| Compound | Space group | Case | Functional | Remark | Result | measured |
|---|---|---|---|---|---|---|
| Hf3Ti3N4 | R32 | - | vdW-DF-cx | - | electronic DOS in a window of about ±0.2 eV centered on the Fermi energy 0.409 states/eV per atom | - |
| ordered Zr0.25Ti0.75O2 | P2/m, no. 10 | - | vdW-DF-cx | - | theoretical band gap 1.90 eV | - |
| TaPF | P3m1 | +2% uniaxial strain along [1-100], other dimensions held | DFT-LDA | - | electronic DOS in a window of about ±0.2 eV centered on the Fermi energy 0.652 states/eV per atom; average electron speed at the Fermi level 3.749 10⁵ m/s; elastic strain energy 3.558 meV per atom; uniaxial stress (tension positive) 3.477 GPa | - |
| niobium tungsten titanium oxide NbWTi2O8 | Immm, no. 71 | +3% uniaxial strain parallel to [100] | DFT (r2SCAN) | - | maximum first-shell bond length around titanium 2.001 Å; mean transverse strain ε_trans -0.955 % | - |
| PdZnPb8 intermetallic | C222, no. 21 | (010) biaxial strain, ε = +2.4% | PET-OMAD-S (machine-learned potential) | - | V/N 28.2 Å³ per atom | - |
| NaLiCo2O3 | P212121 | - | PBE+U | - | magnetic moment 0.00 μ_B/atom | - |
| aluminium nitride (AlN) | - | - | DFT (r2SCAN) | - | stiffness matrix element C33 384.7 GPa; stiffness matrix element C44 123.3 GPa; Hill-averaged Poisson ratio 0.239; Vickers hardness predicted by an empirical model 20.06 GPa; longitudinal sound speed in the polycrystalline material 10.89 km/s; vt (polycrystal) 6.373 km/s | C33 390 GPa, C44 118 GPa (hexagonal, single crystal, 298 K), Poisson's ratio 0.25 (hexagonal, ceramic), Knoop hardness 1230 kgf/mm² (100 g load), longitudinal speed of sound 10500 m/s (ceramic), transverse speed of sound 6.4 km/s (from the single-crystal elastic constants) |
| argutite (germanium oxide) | - | P = 5 GPa | DFT (PBE) | - | ε(0) 14.3 | GeO2 (P42/mnm) at ambient pressure: static permittivity 14.5 (single crystal, in the basal plane, infrared reflectance) |
| niobium platinum telluride NbPtTe4 | P2/m, no. 10 | - | DFT-LDA | - | electronic DOS in a window of about ±0.2 eV centered on the Fermi energy 0.655 states/eV per atom | - |
| sodium lithium fluoride NaLi2F3 | P2/m, no. 10 | (010) biaxial strain, ε = +1% | DFT (r2SCAN) | - | theoretical lowest direct bandgap 8.417 eV | - |
| Sn3S5Se | P3m1, no. 156 | - | PBE+D3(BJ) | - | hole effective mass (harmonic mean over directions) 0.548 m_0; G_VRH 22.55 GPa; E_Hill 55.81 GPa; stiffness matrix element C11 121.6 GPa; stiffness matrix element C12 32.25 GPa | - |
| sodium silver oxide NaAgO | F-43m, no. 216 | (001) biaxial strain, ε = +2% | DFT (PBE) | without LO-TO splitting | highest-frequency Γ mode without LO–TO splitting 223 cm⁻¹ | - |